Simulation summary

We ran SCAN on the aluminium selenide (010) surface in Cc, monoclinic (13.4 Å film) and found that its electron affinity is 3.93 eV.
We ran MACE-MPA-0 (machine-learned potential) on Ge5 Sn1 in P3m1, trigonal and found that its volume is 25.2 Å³ per atom.
When the Cd1 Te2 Zn1 (11-20) surface in P3m1, trigonal (8.8 Å film) is calculated with PET-OMAD-S (machine-learned potential), the surface energy is 0.22 J/m².
Experiment gives bulk NaBr (NaCl structure, Fm-3m) a band gap of 7.5 eV (approximate value). When the rocksalt sodium bromide (001) surface in Fm-3m, cubic (8.9 Å film) is calculated with DFT (PBEsol), the theoretical smallest direct gap is 4.241 eV.
When the L1₀-ordered AuAg (101) surface (7.2 Å film) is calculated with DFT (PBE), the density of states within about 0.2 eV of the Fermi level is 0.333 states/eV per atom.
We ran SevenNet-l3i5 (machine-learned potential) on As1 Be2 P3 Si2 in Pm, monoclinic and found that its volume is 17.4 Å³ per atom.
When the Mo1 N1 Ti1 (110) surface in I41md, tetragonal (5.9 Å film) is calculated with optB88-vdW, the density of states within about 0.2 eV of the Fermi level is 1.037 states/eV per atom.
When iron at the ruthenium position in Ru2 Si1 Zn1 in P4/mmm, tetragonal (6.25% Fe) is calculated with DFT (PBEsol), the lattice constant a is 2.904 Å, the lattice constant c is 6.019 Å, the mean distance from the doped site to its 13 nearest neighbours is 2.658 Å and the change in volume per atom is -0.251 %.
We ran DFT (PBEsol) on the (001) surface of Be3Cu in C2/m (19.3 Å film) and found that its theoretical band gap is 0.00 eV.
Experiment gives bulk Ba1 Hf1 N2 (P4/nmm) a band gap of 2.17 eV (polycrystal, optical absorption edge). When the Ba1 Hf1 N2 (11-20) surface in R3m, rhombohedral (7.3 Å film) is calculated with HSE06 hybrid DFT, the theoretical band gap is 1.35 eV.
We ran r2SCAN+rVV10 on a 2D form of rhombohedral molybdenum disulphide (4 layers) and found that its theoretical smallest direct gap is 1.647 eV.
When nitrogen at the carbon position in C1 Li1 in Immm, orthorhombic (1 in 16) is calculated with SCAN, the net spin moment of the cell is 0.926 μB and the largest spin moment on one atom is 0.088 μB.
In experiments on AlTaO4 (C2/m), the volume is 11.73 Å³/atom (diffraction). We ran MACE-MPA-0 (machine-learned potential) on aluminium tantalate in I-4m2, tetragonal and found that its volume is 11.8 Å³ per atom.
When Cl substituting for S (site 1 of 4) in Mo3ReS8 in Pmm2 (12.5% Cl) is calculated with PBE+D3(BJ), the density of states within about 0.4 eV of the Fermi level is 0.440 states/eV per atom.
We ran DFT (PBEsol) on a thin (001)-oriented layer of stannic oxide (about 8 Å thick, with Si for the outermost Sn) and found that its mean distance to the nearest neighbour is 1.813 Å, its height between the outermost atoms is 6.317 Å and its distance from a replaced site to the nearest atom of the rest of the film is 1.657 Å.
We ran DFT (PBE) on the Cu3 In1 O2 (100) surface in P2, monoclinic (9.1 Å film) and found that its mean distance to the nearest neighbour is 1.929 Å, its distance between the film's outermost nuclei is 7.542 Å and its shortest distance between two atoms is 1.819 Å.